How well do first-principles methods describe CuInSe2 (I-42d)?

Lattice thermal conductivity at 300 K: calculated: Boltzmann equation in PET-MAD, on a structure that the potential relaxed and DFT didn't, by the Boltzmann equation in a learned potential 5.97 W/(m K) | measured: 3.7 W/(m K) (thermal conductivity, 298 K); 4.6 W/(m K) (thermal conductivity, 300 K); 0.086 W/(cm K), or 8.6 W/(m K) (thermal conductivity, 273 K); 0.09 W/(cm K), or 9 W/(m K) (thermal conductivity, chalcopyrite)